DFT results

Y₂ScInN₄ (No. 8) | DFT (PBEsol) | volume 13.1 Å³/atom
W₂SSe₃, two-dimensional (2D) nanosheet, in-plane uniaxial ε = +3%, ⊥ shortest lattice translation | PW91 | calculated band gap 1.43 eV
CdZn₄Se₅ (No. 119) | AM05 (remark: doubtful: it includes the strain energy of another functional's geometry) | energy of formation -0.63 eV/atom
InScAl₂N₄ (No. 156), pressurized to 9 GPa | DFT (r2SCAN) | lowest optical phonon at the zone centre (negative if imaginary) 79.65 cm⁻¹ | mean electronic relative permittivity 5.263
WMoSTe₃ (No. 156), uniaxial strain ∥ [112̄0]: +2% | mBJ | mean electron mass 0.62 m_e
B2 CoAl (Pm-3m), -1% biaxial strain in the (001) plane | PET-OMat-S (machine-learned potential) | volume 11.5 Å³/atom
B1 ZrC | DFT-LDA (remark: without LO-TO splitting) | top optical phonon 449 cm-1; vs expt.: zone-centre TO phonon = 13 THz (zone-centre optical mode, TO and LO not distinguished)
SnSi₄C₅ (No. 160), pressurized to 9 GPa | DFT (PBE) | volume 11.1 Å³/atom
NiClI, two-dimensional (2D) nanosheet, strained -1% along both in-plane axes | vdW-DF2 | net moment 0.67 μB/atom
wurtzite InP | DFT-LDA | density 4.910 g/cm³ | mean distance to the nearest neighbour 2.519 Å | lattice constant a 4.108 Å | lattice constant c 6.747 Å | mean distance from the P site to its 4 nearest neighbours 2.520 Å; vs expt.: InP (P63mc): a = 4.142, c = 6.801 Å (nanostructure, X-ray diffraction); InP (zincblende, F-43m): density = 4.8 g/cm³
Fe₇Ni (No. 123) | PET-OMat-S (machine-learned potential) | volume 11.5 Å³/atom
MoSe₂, two-dimensional (2D) nanosheet, strained -0.5% along both in-plane axes | DFT (PBEsol) | electron affinity 3.75 eV